First-principles data

PBE0 predicts that ilmenite-type SnMnO3 (P = 7.5 GPa) has a largest atomic spin magnetic moment of 4.544 μB. PBE+U gives V9Ag3O16 (P-4m2) a largest atomic spin magnetic moment of 1.960 μB. PBE+U gives Na3MnNi2O6 (C2/m) a largest atomic spin magnetic moment of 3.130 μB. PBEsol predicts that Ba2VNbO6 (P4/mmm) (uniaxially strained by +1.5% along [001], zero transverse strain) (remark: doubtful) has a largest atomic spin magnetic moment of 1.426 μB. PBEsol+U gives WCrO6 (P4/mmm) (-3% biaxial strain in the (001) plane, other dimensions held) (remark: doubtful) a largest atomic spin magnetic moment of 0.366 μB. Measurements on Na3BiNi2O6 (C2/m) find an ordered moment of 2.16 μB (for Ni, 2 K, saturation magnetisation per Ni above 8.3 T). PBE+U gives O3-type Na3BiNi2O6 a largest atomic spin magnetic moment of 1.780 μB. PBE gives Co2PbBi3 (Pnnm) a largest atomic spin magnetic moment of 0.010 μB. r2SCAN predicts that Ca3MnVO6 (R-3c) has a largest atomic spin magnetic moment of 4.400 μB. PBE gives Lu12Fe2Pb3 (I4/mmm) a largest atomic spin magnetic moment of 0.860 μB. WC gives CdCoF4 (P4/mmm) a largest atomic spin magnetic moment of 2.650 μB. PBE+U predicts that Sn5HfCr4O15 (Cm) has a largest atomic spin magnetic moment of 2.910 μB. Experiment gives CoF2 (P42/mnm) an ordered moment of 2.57 μB (for Co, at a low temperature). PBE gives CoF2 (P42/mnm) a largest atomic spin magnetic moment of 2.631 μB. HSE06 predicts that FeNbO4 (Cmmm) has a largest atomic spin magnetic moment of 4.043 μB. r2SCAN gives Ca4Al2Mn2O11 (P4/mmm) (remark: not the ground state) a largest atomic spin magnetic moment of 2.371 μB. r2SCAN predicts that BaSrFeF6 (Aea2) has a largest atomic spin magnetic moment of 3.720 μB. When BaMoP2O8 (C2/m) is measured, the ordered moment is 1.42 μB (for Mo, with a calculated covalent form factor, at 1.5 K, by neutron diffraction, on a powder). PBEsol gives yavapaiite-type BaMoP2O8 ((001) biaxial strain, ε = +0.8%) (remark: doubtful: differences from other cells or methods may come from unequal k-meshes, smearings or other settings) a largest atomic spin magnetic moment of 1.662 μB. In the lab, CuSeO4 (Pnma) shows an ordered moment of 0.9 μB (for Cu, 7.2 K). PBE+D3(BJ) predicts that CuSeO4 (Cmcm) has a largest atomic spin magnetic moment of 0.640 μB. PBE gives TiCoAl2 (Fm-3m) (P = 4.5 GPa) (remark: doubtful) a largest atomic spin magnetic moment of 0.002 μB. Experimentally, CoO (NaCl type, Fm-3m) has an ordered moment of 3.8 μB (for Co, extrapolated to 0 K). PBE+U gives CoO (I-4m2) a largest atomic spin magnetic moment of 2.553 μB. r2SCAN gives MgCr3Fe2O8 (Cm) a largest atomic spin magnetic moment of 4.080 μB. PBE gives Ba2Co4Ge5 (Cmcm) a largest atomic spin magnetic moment of 0.000 μB. rVV10+U predicts that TiVO4 (Imm2) has a largest atomic spin magnetic moment of 0.814 μB. r2SCAN predicts that CaMnF4 (I4/mcm) ((001) biaxial strain, ε = -1.2%) has a largest atomic spin magnetic moment of 4.223 μB. PBE predicts that AlCNi3 (Pm-3m) (at the lattice parameters of MgCNi3) has a largest atomic spin magnetic moment of 0.000 μB.